Compound	Symmetry	measured	Functional	ΔHf [eV atom⁻¹]
orthorhombic Cr1 Cs2 O4	Pnma, orthorhombic	formation enthalpy -341.45 kcal/mol, or -2.1152 eV/atom (298.15 K, solution calorimetry)	MS2	-2.05
tetragonal SrC2	I4/mmm, tetragonal	formation enthalpy -18 kcal/mol (298 K)	MACE-MPA-0 (a learned potential that was trained on PBE), at its own relaxed structure and not DFT's	0.03
rhombohedral Sb2Te3	-	formation enthalpy -58.9 kJ/mol (at 298 K, by electromotive force measurements)	rVV10	-0.11
full-Heusler Ni2HfSn	-	-	HSE06, corrected for spin-orbit coupling	-0.56
EuBiW2O9	Pnma	-	PBE+D3	-2.21
cubic Mn3 Si1	Fm-3m, cubic	formation enthalpy -103 kJ/mol (298 K)	MACE-MPA-0 (a learned potential that was trained on PBE), at its own relaxed structure and not DFT's	-0.27
rhombohedral BiFeO3	R3c	-	B3LYP	-1.45
NdN	Fm-3m	formation enthalpy -73 kcal/mol (NaCl type)	rev-vdW-DF2	-1.53
B11 TiAg	P4/nmm, tetragonal	formation enthalpy -0.01658 eV/atom (powder, direct synthesis calorimetry)	BEEF-vdW, with its ensemble's spread	-0.04
Be3Al2Si6O18	P6/mcc	formation enthalpy -9007 kJ/mol, or -3.2188 eV/atom (beryl, 298 K)	PBE+D3	-2.84
ReO3-type ScF3	-	formation enthalpy -1629.2 kJ/mol (298 K)	rVV10	-4.09
tetragonal Ba2 Ca1 Cu2 O8 Tl2	I4/mmm, tetragonal	-	r2SCAN+U, corrected for spin-orbit coupling	-1.76